Calculated properties

formula; space group; method; result; measured
BiScO3; R3c; PBE; "density 7.118 g/cm³; mean distance to the nearest neighbour 2.111 Å; lattice constant a 5.780 Å; lattice constant c 14.61 Å; mean distance from the Sc site to its 6 nearest neighbours 2.141 Å"; -
Sn2GeC; P3m1; PBE; "density 5.892 g/cm³; mean distance to the nearest neighbour 2.348 Å; lattice constant a 3.947 Å; lattice constant c 6.728 Å; mean distance from the C site to its 4 nearest neighbours 2.327 Å"; -
Pb2HfZrS6; Pmm2; PBE; "density 5.526 g/cm³; mean distance to the nearest neighbour 2.524 Å; lattice constant a 4.930 Å; lattice constant b 9.865 Å; lattice constant c 5.415 Å; mean distance from the Zr site to its 5 nearest neighbours 2.507 Å"; -
Ag2Au2TeSe; Amm2; PBE; "density 8.606 g/cm³; mean distance to the nearest neighbour 2.600 Å; lattice constant a 8.073 Å; lattice constant b 4.614 Å; lattice constant c 8.456 Å; mean distance from the Te site to its 4 nearest neighbours 2.722 Å"; -
Ga2Cu; P-3m1; PBE; "density 7.174 g/cm³; mean distance to the nearest neighbour 2.582 Å; lattice constant a 2.990 Å; lattice constant c 6.071 Å; mean distance from the Ga site to its 12 nearest neighbours 2.845 Å"; -
PbHg2SeTe2; Imm2; r2SCAN; "density 7.027 g/cm³; mean distance to the nearest neighbour 2.826 Å; lattice constant a 4.617 Å; lattice constant b 4.756 Å; lattice constant c 20.29 Å; mean distance from the Hg site to its 4 nearest neighbours 2.819 Å"; -
LaScCO; R3m; PBEsol; "density 5.877 g/cm³; mean distance to the nearest neighbour 2.395 Å; lattice constant a 3.459 Å; lattice constant c 17.33 Å; mean distance from the Sc site to its 6 nearest neighbours 2.357 Å"; -
BiSbI; Cm; PBE+D3(BJ); "density 7.316 g/cm³; mean distance to the nearest neighbour 2.951 Å; lattice constant a 19.68 Å; lattice constant b 4.276 Å; lattice constant c 13.05 Å; β of the conventional cell 130.8 °"; -
InGaSbAs; R3m; PBE; "density 5.304 g/cm³; mean distance to the nearest neighbour 2.590 Å; lattice constant a 4.388 Å; lattice constant c 21.47 Å; mean distance from the Sb site to its 4 nearest neighbours 2.734 Å"; -
Eu3InO; Pm-3m; PBE; "density 7.641 g/cm³; mean distance to the nearest neighbour 2.725 Å; lattice constant a 5.033 Å; mean distance from the In site to its 12 nearest neighbours 3.559 Å"; a = 5.128 Å (single crystal, single-crystal X-ray diffraction)
HfVC; Pnma; PBE; "density 9.503 g/cm³; mean distance to the nearest neighbour 2.113 Å; lattice constant a 10.80 Å; lattice constant b 3.107 Å; lattice constant c 5.029 Å; mean distance from the V site to its 3 nearest neighbours 2.034 Å"; -
Zr2PtNiSi4; Pm; PBEsol; "density 7.672 g/cm³; mean distance to the nearest neighbour 2.506 Å; lattice constant a 5.255 Å; lattice constant b 3.954 Å; lattice constant c 5.715 Å; β of the conventional cell 90.89 °"; -